Computed values

Crystal  Space group  Case  observed  Method  Remark  Result
tetragonal ordered InP0.2As0.8  I-4  (001) plane strained biaxially by -1%  -  r2SCAN+D3(BJ)-ATM  -  computed direct gap E_g,dir 0.345 eV
Sn3Si3C4Ge2  P3m1  -  -  PET-OMat-S (machine-learned potential)  doubtful: it includes the strain energy of another functional's geometry  formation energy 0.44 eV/atom
delta-Ni2Si  -  +0.5% axial strain in the [001] direction  -  GGA-PBEsol  -  longest Ni–neighbour distance in the first coordination sphere 2.683 Å; mean transverse normal strain -0.177 %
cubic Laves phase ZrZn2  -  -  -  r²SCAN  -  DOS within ~0.2 eV of E_F 1.190 states/eV per atom
In3PSb2  P3m1  -  -  PET-MAD-S 1.6 (machine-learned potential)  without LO-TO splitting  highest Γ-point phonon frequency 298 cm⁻¹
orthorhombic SrPbTi2O6  Pmm2  -  -  GGA-PBEsol  -  formation energy -2.85 eV/atom
trigonal ordered Cd0.2Zn0.8S  P3m1  (0001) plane strained biaxially by +1%  -  mBJ  -  orientationally averaged effective hole mass (harmonic average) 0.907 m₀
cubic SrTiO3  Pm-3m  at 1.5 GPa  SrTiO3 (Pm-3m): electron mass 1.8 mₑ (roughly, a density-of-states mass, at light doping, below 9 K, from the electronic specific heat, on Nb-doped single crystals)  GGA-PBE  -  electron effective mass 0.56 m₀